a (100)-oriented Cu2InGaSe2Te2 surface (C2) (film thickness 11.8 Å) was studied in HISS+SOC, where its calculated energy gap equals 2.0 eV.
Indium replacing lead (site 1 of 2) in NaIrPb2O6 (R3) (substitution level 1/6) was studied in optB86b-vdW, where its density of states N(E) averaged over approximately EF ± 0.4 eV equals 0.440 states/eV per atom.
Within MN15, LiAgSb2O4 (Pm) is found to have a calculated energy gap of 4.8 eV.
A neutral missing palladium atom in NbPd4 (I4/m) (40-atom supercell, Nb-rich conditions) was studied in r2SCAN meta-GGA, where its ΔEf equals 1.3 eV.
Within r2SCAN meta-GGA, Ti6Bi2N (P-3m1) is found to have a formation energy of -0.6 eV per atom.
Within HSE06 hybrid DFT, a neutral Ga vacancy (site 3 of 3) in Y2Pt3ZnGa4 (P-4m2) (30-atom cell, from the pure elements) (remark: doubtful: it includes the strain energy of another functional's geometry) is found to have a ΔEf of 1.5 eV.
Within vdW-DF2, gallium replacing platinum (next to 3 Se and 3 Te) in Pt5Se6Te4 (P-3m1) (substitution level 1/20) is found to have a density of states N(E) averaged over approximately EF ± 0.4 eV of 0.322 states/eV per atom.
a (001)-oriented γ-CsPbI3 surface (film thickness 8.8 Å) was studied in HSE12, where its calculated Eg (direct) equals 3.765 eV.
Iodine replacing selenium in a sheet of Ga2SeS (substitution level 1/8) was studied in r2SCAN meta-GGA, where its ΔE_sub equals 1.9 eV.
A neutral silicon antisite on the bismuth site (site 2 of 2) in La8SiBi5 (I-4) (vs. pure elements, 28 atoms/cell) was studied in r2SCAN meta-GGA, where its ΔEf equals 0.9 eV.
Titanium replacing hafnium in Ca3HfPd4 (P4/mmm) (substitution level 1/4) was studied in HSE06 hybrid DFT, where its ΔE_sub equals 0.6 eV.
Within r2SCAN meta-GGA, phosphorus replacing arsenic (site 1 of 7) in InAl7As7Sb (Cm) (substitution level 1/21) is found to have a ΔE_sub of -0.1 eV.
Zr6RhAl2 (P-62m) was studied in HSE06 hybrid DFT, where its density of states N(E) averaged over approximately EF ± 0.4 eV equals 0.800 states/eV per atom.
Within GGA-PBEsol, Fe substituting for Ca in Ca2Ta2O7 (Fd-3m) (1 in 8) is found to have a net spin magnetisation per cell of 4.001 μB and a maximum local spin moment of 3.452 μB.
Within r2SCAN meta-GGA, Zn substituting for In in Ag3In (C2/m) (1 in 8) is found to have a ΔE_sub of 0.2 eV.
Within GGA-PBEsol, silver replacing copper (next to 2 Cu and 10 Pd) in Pd5Cu3 (Cmmm) (substitution level 1/12) is found to have a ΔE_sub of 0.3 eV.
Within DFT-LDA, a (010)-oriented PbHfO3 surface (P21/m) (film thickness 10.3 Å) is found to have an E_vac − E_VBM of 5.5 eV.
Within r2SCAN+rVV10, chromium replacing tungsten (next to 6 S) in WMoS2Se2 (P-6m2) (substitution level 1/6) is found to have a unit-cell parameter a of 3.229 Å, a c-axis lattice parameter of 25.47 Å, a ⟨dNN⟩ (dopant site, 6-fold coordination) of 2.347 Å and a change in cell volume per atom of -0.827 %.
Pt substituting for Si in FeSi2 (P4/mmm) (1 in 16) was studied in GGA-PBEsol, where its density of states N(E) averaged over approximately EF ± 0.4 eV equals 0.386 states/eV per atom.
Within r2SCAN meta-GGA, a neutral missing platinum atom in Ir3PtGe4 (Pm) (periodic cell with 32 atoms) is found to have a density of states N(E) averaged over approximately EF ± 0.4 eV of 0.343 states/eV per atom.
Within GGA-PBEsol, LaFeF6 (Fm-3m) is found to have a volume of 19 Å³ per atom.
Within HSE06 hybrid DFT, a (0001)-oriented MgNi3 surface (P63/mmc) (film thickness 4.1 Å) (remark: doubtful: it includes the strain energy of another functional's geometry) is found to have an E_surf of 1.2 J/m^2.
Within r2SCAN meta-GGA, iridium replacing indium in rocksalt InP (Fm-3m) (6.25% Ir substitution) is found to have a unit-cell parameter a of 5.477 Å, a ⟨dNN⟩ (dopant site, 6-fold coordination) of 2.422 Å and a change in cell volume per atom of -0.961 %.
Within mTASK, cubic perovskite KUO3 is found to have a maximum local spin moment of 1.153 μB. As measured, it has an ordered moment of 0.2 μB (for U, roughly, at a low temperature, by neutron diffraction, on a powder).